Calculated properties

compound	space group	theory	remark	theoretical Eg [eV]	measured
BiSb3Te6	R-3m, #166	r2SCAN+D4	-	0.43	BiSb3Te6 (alloy, R-3m): band gap 0.17 eV (FTIR absorption edge)
CuGeAsSe	R3m	HSE06+D3	-	0.00	-
Pd4Ag7Au	P1	r2SCAN+rVV10	-	0.00	-
Co2SiO4	Fd-3m	r²SCAN	-	0.91	-
potassium orthotungstate (K2WO4)	C2/m, #12	HSE06	-	6.28	-
Mg7Si8O24	C2/m, #12	HSE06	-	5.68	-
Bi2TeS2	R3m, #160	HSE06	-	0.96	-
CuLa3GeS7	P63, #173	HSE06	-	2.71	band gap 2.57 eV (hexagonal, approximate value)
OsV7	I4/mmm, #139	r²SCAN	-	0.00	-
HgNi2Dy2	Cmmm, #65	r²SCAN	4f levels left out	0.00	-
beta-potassium bismuth disulfide	-	G0W0 with spin-orbit coupling	-	1.78	band gap 1.55 eV (powder, diffuse reflectance)
As2Te2Se	R-3m	HSE06	-	0.83	As2Te2Se (amorphous): optical gap 0.83 eV (298 K, photon energy where absorption coefficient is about 8 cm-1, optical transmission)